First-principles data

Cs2FeAlO4 (cesium iron aluminum oxide) (Pmn2_1, #31); PBE; maximum local magnetic moment 3.54 μ_B; saturation magnetization 0.00 T; ferromagnetic stabilization energy relative to the lowest competing magnetic order -27 meV per magnetic atom
Cs4Na2Se3 (cesium sodium selenide) (C2/m, #12); PBE; V/N 39.8 Å3/atom
BaLu2NiO5 (barium lutetium nickel oxide) (Pnma, #62); r2SCAN+U; V/N 13.1 Å3/atom; vs lab value: volume = 13.13 Å³/atom (diffraction)
VCr2Si6 (vanadium chromium silicide) (C222, #21); r2SCAN; total magnetic moment per atom 0.11 Bohr magnetons per atom
LaLuAl2O6 (R3); DD-r2SCANH with spin-orbit coupling; theoretical band-gap energy 7.83 eV
Ti3V3Ge2B (P-62m, #189); r2SCAN; maximum local magnetic moment 0.88 μ_B; saturation magnetization 0.00 T; abs(P(E_F)) 0.0 %; ferromagnetic stabilization energy relative to the lowest competing magnetic order -5 meV per magnetic atom
Tl3BS3 (P2_1/m, #11); PBE; total magnetic moment per atom 0.00 Bohr magnetons per atom
LiGe (P2/m); r2SCAN; V/N 15.6 Å3/atom; vs lab value: LiGe (I41/a): volume = 17.23 Å³/atom (293 K, diffraction)
LiMn4GaSe6 (P63); HSE06; theoretical smallest valence-to-conduction band separation at the same k-point 2.69 eV; density ρ 4.24 g/cc
B5C2N5 (Amm2, #38); r2SCANh; theoretical band-gap energy 2.44 eV
KBS2O8 (P1, #1); r2SCAN; formation enthalpy -1.75 eV per atom
SbCl5·H2O (P1, #1); HSE06; theoretical band-gap energy 3.84 eV